DFT results

At the PBEsol level, Ti3C2N (P-3m1) shows a volume per atom of 9.7 A^3/atom.
At the LDA level, orthorhombic RbHS (Cmcm, No. 63) ((001) biaxial strain, ε = +2%) shows a volume per atom of 23.4 A^3/atom.
At the HISS level, hexagonal YCuP (P-6m2, No. 187) shows a volume per atom of 17.5 A^3/atom.
At the SevenNet-l3i5 (machine-learned potential) level, cubic SiN2 (Pa-3, No. 205) shows a volume per atom of 7.6 A^3/atom.
According to rMS-RPBEl, Ta2Nb5 (I4/mmm) has a volume per atom of 17.8 A^3/atom.
According to rVV10, 1T-SnSe2 (+3% [11-20] uniaxial strain) has a volume per atom of 27.2 A^3/atom. In experiments on unstrained SnSe2 (P-3m1), the volume is 25.74 Å³/atom (diffraction).
According to MS1, In4As2PSb (I-4) has a volume per atom of 29.6 A^3/atom.
At the LDA level, orthorhombic Ga4NP2As (Pmm2, No. 25) shows a volume per atom of 17.8 A^3/atom.
According to HSE06, orthorhombic Ta3VWCr (Imm2, No. 44) has a volume per atom of 15.8 A^3/atom.
At the r2SCAN level, tetragonal CaAg2As2 (I4/mmm, No. 139) shows a volume per atom of 21.2 A^3/atom.
At the LDA level, tetragonal TiRhAl5 (P4/mmm, No. 123) shows a volume per atom of 15.5 A^3/atom.
At the r2SCAN level, SnPb5S2Se4 (C2/m) shows a volume per atom of 28.2 A^3/atom.
At the r2SCAN level, monoclinic Ba3Zn2Sb4 (C2/m, No. 12) shows a volume per atom of 33.8 A^3/atom.
At the LDA level, rhombohedral Al2NP (R3m, No. 160) (P = 10 GPa) shows a volume per atom of 13.6 A^3/atom.
At the PBEsol level, rutile-type CrO2 (remark: not the ground state) shows a volume per atom of 9.3 A^3/atom. Experiment gives it a volume of 9.50 Å³/atom (diffraction).
According to LDA, rhombohedral Sb2Se2Te (R-3m, No. 166) has a volume per atom of 27.1 A^3/atom. Experimentally, Sb2Se2Te (R3m) has a volume of 28.79 Å³/atom (diffraction).
At the r²SCAN+D3(BJ) level, As4Se3 (R-3m) shows a volume per atom of 22.7 A^3/atom.
According to TM, rhombohedral Hf3C2 (R-3m, No. 166) has a volume per atom of 14.6 A^3/atom.
According to r2SCAN, Cd2ZnF6 (P-3m1) has a volume per atom of 11.4 A^3/atom.
According to rVV10, hexagonal TiB2 has a volume per atom of 8.6 A^3/atom. As measured, it has a volume of 8.59 Å³/atom (diffraction).
At the PBEsol level, In2AlAs2Sb (Cm) (remark: doubtful: it relaxed to a cell whose proportions differ from the given one's by over 8%) shows a volume per atom of 28.2 A^3/atom.
According to r2SCAN, Cd3Hg2Zn3S8 (P3m1) (-1% biaxial strain in the (0001) plane) has a volume per atom of 23.0 A^3/atom.
At the PBEsol level, orthorhombic ordered Sr0.5Ca0.5IrFeSn2 (C222, No. 21) (remark: not the ground state) shows a volume per atom of 21.2 A^3/atom.
At the PBEsol level, Mg4ZnO5 (Immm) (at 6 GPa) shows a volume per atom of 9.1 A^3/atom.